Task: estimate the GGA-PBEsol result for β-As2Mg3 in P-3m1, no. 164 (remark: without LO-TO splitting).
Answer: highest Γ-point phonon frequency 285 cm^-1

Task: estimate the GGA-PBEsol result for GaBP2 in P-4m2 (on the lattice of GaBAs2) (remark: without LO-TO splitting).
Answer: highest Γ-point phonon frequency 594 cm^-1

Task: estimate the GGA-PBEsol result for AgAl2Ti in P-6m2, no. 187 (remark: without LO-TO splitting).
Answer: highest Γ-point phonon frequency 330 cm^-1

Task: estimate the GGA-PBEsol result for Sc2InN3 in P-3m1 (remark: without LO-TO splitting).
Answer: highest Γ-point phonon frequency 615 cm^-1

Task: estimate the GGA-PBEsol result for rock-salt NaF in Fm-3m (+1% biaxial strain in the (001) plane) (remark: without LO-TO splitting).
Answer: highest Γ-point phonon frequency 253 cm^-1
Measurements on unstrained NaF (Fm-3m) find a highest zone-centre phonon of 250.5 cm⁻¹.

Task: estimate the WC result for CdLiP in F-43m, no. 216 (on the lattice of LiZnP) (remark: without LO-TO splitting).
Answer: highest Γ-point phonon frequency 401 cm^-1

Task: estimate the PET-OMAD-S (machine-learned potential) result for In2LiRu in Fm-3m, no. 225 (remark: without LO-TO splitting).
Answer: highest Γ-point phonon frequency 342 cm^-1

Task: estimate the PET-OMAD-S (machine-learned potential) result for PdGa in P213 (remark: without LO-TO splitting).
Answer: highest Γ-point phonon frequency 229 cm^-1

Task: estimate the GGA-PBEsol result for SrLiP in P63/mmc (remark: without LO-TO splitting).
Answer: highest Γ-point phonon frequency 418 cm^-1

Q: What does WC give for NaP3 in R-3m (remark: without LO-TO splitting)?
A: The highest Γ-point phonon frequency is 739 cm^-1.

Task: estimate the AM05 result for rutile O2Sn (remark: without LO-TO splitting).
Answer: highest Γ-point phonon frequency 719 cm^-1
As measured, O2Sn (P42/mnm) has a highest zone-centre phonon of 777 cm⁻¹ (rutile, single crystal, B2g mode).

Task: estimate the GGA-PBEsol result for AuBe in Pm-3m, no. 221 (remark: without LO-TO splitting).
Answer: highest Γ-point phonon frequency 283 cm^-1

Q: What does WC give for LiZnP in F-43m (remark: without LO-TO splitting)?
A: The highest Γ-point phonon frequency is 377 cm^-1.
In the lab, it shows a highest zone-centre phonon of 363 cm⁻¹ (Raman scattering).

Task: estimate the MACE-MPA-0 (machine-learned potential) result for N2ScY in P3m1, no. 156 (remark: doubtful; without LO-TO splitting).
Answer: highest Γ-point phonon frequency 506 cm^-1

Q: What does GGA-PBEsol give for zinc blende BeSe in F-43m, no. 216 (remark: without LO-TO splitting)?
A: The highest Γ-point phonon frequency is 509 cm^-1.
Measurements on BeSe (F-43m) find a highest zone-centre phonon of 501 cm⁻¹ (film, Raman scattering).

Q: What does GGA-PBEsol give for chalcopyrite CuInTe2 (at 6 GPa) (remark: without LO-TO splitting)?
A: The highest Γ-point phonon frequency is 224 cm^-1.

Task: estimate the GGA-PBEsol result for Ga2Ni in P-3m1, no. 164 (on the lattice of NiAl2) (remark: without LO-TO splitting).
Answer: highest Γ-point phonon frequency 248 cm^-1

Task: estimate the PW91 result for MgGeN2 in R-3m (remark: without LO-TO splitting).
Answer: highest Γ-point phonon frequency 653 cm^-1

Q: What does r²SCAN give for Ti2MoRu in P4/mmm (remark: without LO-TO splitting)?
A: The highest Γ-point phonon frequency is 331 cm^-1.

Q: What does DFT-LDA give for Mg2Sb in Fm-3m, no. 225 (remark: without LO-TO splitting)?
A: The highest Γ-point phonon frequency is 190 cm^-1.

Task: estimate the PET-OMAD-S (machine-learned potential) result for C2Hf2NNb in P3m1, no. 156 (remark: without LO-TO splitting).
Answer: highest Γ-point phonon frequency 644 cm^-1

Q: What does SevenNet-l3i5 (machine-learned potential) give for L12 Cu3Pt (-0.75% biaxial strain in the (111) plane) (remark: without LO-TO splitting)?
A: The highest Γ-point phonon frequency is 231 cm^-1.

Q: What does PET-OMAD-S (machine-learned potential) give for rock salt BrK (at 6 GPa) (remark: without LO-TO splitting)?
A: The highest Γ-point phonon frequency is 178 cm^-1.
When BrK (Fm-3m) is measured, the highest zone-centre phonon is 115 cm⁻¹ (film, far-infrared transmission).

Task: estimate the GGA-PBEsol result for cubic AlP (-1% biaxial strain in the (001) plane) (remark: without LO-TO splitting).
Answer: highest Γ-point phonon frequency 442 cm^-1
Experiment gives unstrained AlP (F-43m) a zone-centre TO phonon of 54.6 meV, or 440 cm⁻¹ (300 K).

Q: What does GGA-PBE give for TaMoN2 in P-6m2 (remark: without LO-TO splitting)?
A: The highest Γ-point phonon frequency is 573 cm^-1.

Task: estimate the PET-MAD-S 1.6 (machine-learned potential) result for AlC2Ta in R-3m, no. 166 (remark: without LO-TO splitting).
Answer: highest Γ-point phonon frequency 812 cm^-1

Q: What does GGA-PBEsol give for TaMoCO in P3m1 (remark: without LO-TO splitting)?
A: The highest Γ-point phonon frequency is 675 cm^-1.

Task: estimate the MACE-MPA-0 (machine-learned potential) result for CuPt-type AgPt (remark: without LO-TO splitting).
Answer: highest Γ-point phonon frequency 165 cm^-1

Q: What does PET-OMat-S (machine-learned potential) give for MoN2V in Pmm2, no. 25 (remark: without LO-TO splitting)?
A: The highest Γ-point phonon frequency is 612 cm^-1.

Task: estimate the GGA-PBEsol result for ordered Ga0.5Al0.5P in R3m, no. 160 (on the lattice of InAlP2) (remark: without LO-TO splitting).
Answer: highest Γ-point phonon frequency 377 cm^-1

Task: estimate the DFT-LDA result for Li2MgTl in Fm-3m, no. 225 (remark: without LO-TO splitting).
Answer: highest Γ-point phonon frequency 333 cm^-1

Q: What does GGA-PBEsol give for Ga2Y in P6/mmm, no. 191 (+3.6% biaxial strain in the (0001) plane, other dimensions held) (remark: without LO-TO splitting)?
A: The highest Γ-point phonon frequency is 235 cm^-1.